Simulation summary

| crystal | symmetry | system | theory | remark | result | experimental value |
|---|---|---|---|---|---|---|
| AsB | - | free-standing 2D crystal | PBEsol | - | lowest optical-branch frequency at the BZ center (negative for an imaginary mode) 192.9 cm^-1 | - |
| Si₄TiWZr₂ | Pm | - | SevenNet-l3i5 (machine-learned potential) | - | ΔEf -0.7 eV atom⁻¹ | - |
| InN₂Sc | R-3m | - | r2SCAN+rVV10 | doubtful: it includes the strain energy of another functional's geometry | ΔEf -1.1 eV atom⁻¹ | - |
| Ag₂NiSn | Fm-3m | - | r2SCAN+rVV10 | - | mean density of states in a window of roughly ±0.2 eV centred on EF 0.473 states/eV per atom; avg. Fermi velocity vF 6.953 10⁵ m/s | - |
| CdInAlO4 | R3m | - | r2SCAN | without LO-TO splitting | highest phonon wavenumber at q = 0 (without LO–TO splitting) 689 cm^-1 | - |
| NbO₆Sr₂Ti | P4/mmm | -0.8% uniaxial strain along [001] | PBE | - | unit-cell edge length a 4.012 angstrom; unit-cell edge length c 7.952 angstrom; D_calc 5.346 g/cm^3; ⟨dNN⟩ 2.142 angstrom; distance from oxygen to the closest atom in its first coordination shell 1.977 angstrom; longest center-to-vertex distance in the O coordination polyhedron 2.006 angstrom | - |
| CuIn₂ | Fm-3m | on the lattice of AuIn2 | PET-OMat-S (machine-learned potential) | without LO-TO splitting | highest phonon wavenumber at q = 0 (without LO–TO splitting) 98 cm^-1 | - |
| Cu₆TaW | P-6m2 | - | revPBE | - | mean density of states in a window of roughly ±0.2 eV centred on EF 0.755 states/eV per atom | - |
| Ag₂S₄WZr | P3m1 | at 1 GPa | vdW-DF | - | calculated Eg 0.0 eV | - |
| SSeSn | Cm | +2% biaxial strain in the (001) plane, other dimensions held | PBE+D3(BJ) | - | calculated Eg 0.7 eV | SSeSn (alloy, P-3m1): band gap 1.59 eV (nanostructure, diffuse reflectance) |
| AlGaAs2 | P-4m2 | +1.6% biaxial strain in the (001) plane | PBEsol | - | unit-cell edge length a 4.079 angstrom; unit-cell edge length c 16.71 angstrom; D_calc 4.417 g/cm^3; ⟨dNN⟩ 2.469 angstrom; distance from gallium to the closest atom in its first coordination shell 2.467 angstrom; longest center-to-vertex distance in the Ga coordination polyhedron 2.471 angstrom | - |
| ReO3 | P6322 | -1.5% biaxial strain in the (0001) plane | PBE | - | V/N 11 Å³/atom | unstrained ReO3 (Pm-3m): volume 13.02 Å³/atom (diffraction) |